We ran LDA on Mn3NbFe2 (space group P4/mmm) (remark: doubtful: it relaxed to a cell whose proportions differ from the given one's by over 8%) and found that its calculated band gap is 0.00 eV.
We ran GLLB-SC on massicot (lead monoxide) (+1.6% strain along [001], no Poisson relaxation) and found that its calculated smallest direct gap is 4.329 eV. Experimentally, unstrained PbO (P4/nmm) has a smallest direct gap of 2.84 eV (300 K, optical absorption).